First-principles data

We ran HSE06 hybrid DFT on orthorhombic AuNa₂AsS₄ (space group Pmn2₁, no. 31) (constrained to the AgNa₂AsS₄ lattice) and found that its calculated direct gap Eg,dir is 2.004 eV.
We ran M05-2X on rhombohedral La₂PbI₂ (space group R3̄m, no. 166) and found that its calculated direct gap Eg,dir is 3.065 eV and its median optical excitation energy is 6.084 eV.
We ran HSE06@PBE on trigonal PbCdSe₂ (space group P3m1, no. 156) and found that its calculated direct gap Eg,dir is 2.198 eV.
When rhombohedral LuBiC₃N₆ (space group R3, no. 146) (ε_biax = +2% in the (0001) plane) is calculated with HLE16, the calculated direct gap Eg,dir is 3.607 eV.
When orthorhombic Pb₂SnSeTe₂ (space group Immm, no. 71) is calculated with HSE06 hybrid DFT, the calculated direct gap Eg,dir is 0.537 eV.
When Si2N2O (space group Cmc21) (+1.2% shear strain between [100] and [010]) is calculated with PBEsol0, the calculated direct gap Eg,dir is 7.245 eV.
When monoclinic GaCl₃ (space group P2₁/c, no. 14) (at a pressure of 8 GPa) is calculated with HSE06+D3(BJ), the calculated direct gap Eg,dir is 4.740 eV and the harmonic average of the effective mass of holes over crystal directions is 1.291 mₑ.
When monoclinic GaAsAl₄N₂P₄ (space group Cm, no. 8) (constrained to the InGaAl₄N₂P₄ lattice) is calculated with rSCAN, the calculated direct gap Eg,dir is 1.051 eV.
We ran M06-SX on rhombohedral Cd₆S₅Te (space group R3, no. 146) and found that its calculated direct gap Eg,dir is 1.934 eV.
When triclinic C₁₄H₁₂N₂O₄ (space group P1̄, no. 2) (ε_biax = +0.8% in the (001) plane) is calculated with DFT-LDA, the calculated direct gap Eg,dir is 2.815 eV.
We ran MN12-SX on cubic Fr₂PtF₆ (space group Fm3̄m, no. 225) and found that its calculated direct gap Eg,dir is 5.509 eV and its median optical excitation energy is 15.12 eV.
We ran LC-ωPBE on Ag2AuI3Br2 (space group P-1) (on the lattice of K2AuI3Br2) and found that its calculated direct gap Eg,dir is 4.709 eV.
When B1 YN is calculated with revM06, the calculated direct gap Eg,dir is 3.266 eV. In the lab, it shows a smallest direct gap of 1.45 eV (powder, optical absorption edge).
We ran HSE06 hybrid DFT on Ag2HgSnSe4 (space group Pmn21) (-2% uniaxial strain along [001]) and found that its calculated direct gap Eg,dir is 0.469 eV.
When rhombohedral BiFeO3 (space group R3c) (+3.6% shear strain between [1-100] and [11-20]) is calculated with r2SCAN0, the calculated direct gap Eg,dir is 4.780 eV and the maximum atom-resolved spin moment is 4.153 μ_B. As measured, unstrained BiFeO3 (R3c) has an ordered moment of 3.75 μB (for Fe).
We ran DFT (PBEsol) on orthorhombic LaSO (space group Cmce, no. 64) (applied [100]–[001] shear of +1.2%) and found that its calculated direct gap Eg,dir is 1.947 eV.
We ran mBEEF on Pb3GeSe4 (space group R-3m) and found that its calculated direct gap Eg,dir is 0.533 eV.
We ran HISS on monoclinic C₄H₁₀Cl₂N₁₀Zn (space group C2/c, no. 15) (at a pressure of 4 GPa) and found that its calculated direct gap Eg,dir is 6.378 eV.
When CdZnSe2 (space group Pna21) (on the lattice of CdZnS2) is calculated with HSE06 hybrid DFT, the calculated direct gap Eg,dir is 2.406 eV. When unstrained CdZnSe2 (alloy, F-43m) is measured, the band gap is 2.1 eV (experimental value quoted from Adachi's 2009 compilation).
When trigonal SrPbO₂ (space group P3̄m1, no. 164) is calculated with DSH, the calculated direct gap Eg,dir is 2.114 eV.
When monoclinic Cs₂Ag₃I₂Br₃ (space group C2/m, no. 12) is calculated with MVS, the calculated direct gap Eg,dir is 3.485 eV.
We ran HSE06 hybrid DFT on rhombohedral InB₃N₄ (space group R3m, no. 160) and found that its calculated direct gap Eg,dir is 1.096 eV.
When rhombohedral HgZnO₂ (space group R3̄m, no. 166) (under biaxial strain of -2.4% in the (101̄0) plane, other dimensions fixed) is calculated with HSE06 hybrid DFT, the calculated direct gap Eg,dir is 2.706 eV, the total energy per atom referenced to zero strain is 18.22 meV per atom and the mean in-plane stress (negative in compression) is -9.441 GPa.
When InGa6P4As3 (space group R3m) is calculated with vdW-DF, the calculated direct gap Eg,dir is 0.865 eV.